First-principles data

| compound | space group | system | functional | remark | result | measured |
|---|---|---|---|---|---|---|
| Co | Fm-3m | - | PBEsol | - | bulk modulus 241 GPa | bulk modulus 182 GPa (300 K) |
| VLiK2S4 | Fddd | under biaxial strain of +2% in the (001) plane | r2SCAN+rVV10 | - | m_h* (harmonic average over directions) 1.825 mₑ | - |
| Fe3LaCaO7 | Cmm2 | - | PBE+U | - | highest spin moment of any atom 4.160 μB | - |
| ReMoS2Te2 | P3m1 | - | PBE+D3(BJ) | - | electronic density of states near the Fermi level (within about 0.2 eV) 0.430 states/eV per atom | - |
| Cr2FeS2Se2 | C2/m | - | vdW-DF-C09 | - | magnetic moment per atom 0.29 μB per atom | - |
| wurtzite AlN | P63mc | - | MEAM (force field) | - | lowest Γ-point phonon frequency excluding acoustic modes (imaginary reported as negative) 195.4 1/cm | - |
| rhombohedral Al4C3 | - | under biaxial strain of +3% in the (0001) plane, other dimensions fixed | PBEsol | - | elastic strain energy 26.67 meV per atom; average in-plane stress (tensile positive) 11.60 GPa | - |
| PbCo4Fe2Si | R-3m | under biaxial strain of -0.5% in the (0001) plane | PBEsol | - | electronic density of states near the Fermi level (within about 0.2 eV) 0.633 states/eV per atom; electron spin polarization in an energy window around E_F -23.93 %; highest spin moment of any atom 2.716 μB | - |
| Al6PAs2Sb3 | P3m1 | under biaxial strain of +2.25% in the (0001) plane, other dimensions fixed | PET-OMat-S (machine-learned potential) | without LO-TO splitting | highest phonon wavenumber at q = 0 (without LO–TO splitting) 407 1/cm | - |
| Mg3SeTe2 | Imm2 | under biaxial strain of +2.25% in the (010) plane, other dimensions fixed | LAK | - | calculated E_g^dir 2.844 eV | - |
| AgAuO8Br2 | R3m | - | MACE-MPA-0+D3(BJ) (machine-learned potential) | - | E_f 0.29 eV/atom | - |
| Zn4Ag2AuPt | Pmmm | - | PBEsol | - | atomic volume 14.9 Å^3/atom | - |
| Ag | Fm-3m | - | PBE | - | electronic density of states near the Fermi level (within about 0.2 eV) 0.275 states/eV per atom; average Fermi velocity 13.91 10⁵ m/s | - |
| NbScSi2 | Amm2 | - | PBE | - | E_f -0.41 eV/atom | - |
| Mn2PtPd5 | P4/mmm | +1.6% biaxial strain in the (110) plane, other dimensions held | PET-OMat-S (machine-learned potential) | - | elastic strain energy 7.665 meV per atom; average in-plane stress (tensile positive) 4.967 GPa | - |
| Ti3SiO8 | P2/m | - | PBEsol | - | m_h* (harmonic average over directions) 2.004 mₑ | - |
| cubic SrTiO3 | Pm-3m | +1% biaxial strain in the (001) plane, other dimensions held | PBE | - | calculated E_g^dir 2.131 eV | unstrained SrTiO3 (cubic perovskite, Pm-3m): smallest direct gap 3.75 eV (Γ-Γ) |
| Sn2Si3C4Ge | P3m1 | - | LAK | - | electronic density of states near the Fermi level (within about 0.2 eV) 0.151 states/eV per atom | - |
| NaK5S3 | P-62m | - | HSE06@PBE | - | calculated band-gap energy 2.34 eV | - |
| LuNaSe2 | R-3m | - | PBE | - | calculated band-gap energy 1.92 eV | - |
| SnSrCs2Cl6 | P4/mmm | - | PBE | - | m_h* (harmonic average over directions) 0.230 mₑ | - |
| Ti2AgNaRb2O6 | C2 | +6.75% shear, axes [001] and [010] | r2SCAN+rVV10 | - | m_e* 1.01 mₑ | - |
| Co2RhRu | P3m1 | under biaxial strain of -0.75% in the (0001) plane | PW91 | - | calculated band-gap energy 0.00 eV | - |
| NiCo2Si6 | P-3m1 | under biaxial strain of +1.2% in the (11-20) plane | MACE-MPA-0 (machine-learned potential) | - | elastic strain energy 3.585 meV per atom; average in-plane stress (tensile positive) 3.539 GPa | - |
| LiAsO2 | P4mm | lattice parameters set to LiSbO2 values | GW (G0W0@PBE) | - | calculated band-gap energy 2.01 eV | - |
| GeSb2Te4 | - | two-dimensional crystal | PBE0@PBE | - | conduction band minimum below the vacuum level 3.67 eV | - |
| GeSiO4 | P1 | P1 order with 50% unlike pairs | PBE | - | atomic volume 16.2 Å^3/atom | - |
| PdCs2I2F4 | C2/m | - | GLLB-SC | - | calculated band-gap energy 1.65 eV | - |
| AlB2N3 | P63mc | +0.5% biaxial strain in the (0001) plane | LDA | - | total (electronic + ionic) dielectric constant 8.9 | - |
| ZnCdSe2 | P3m1 | - | MACE-MPA-0 (machine-learned potential) | - | bulk modulus 47 GPa | - |
| Y2Ge2Te5 | P-3m1 | - | LDA | - | atomic volume 29.3 Å^3/atom | - |
| Ce2HfO6 | I4/mmm | - | MACE-MPA-0 (machine-learned potential) | - | atomic volume 12.7 Å^3/atom | - |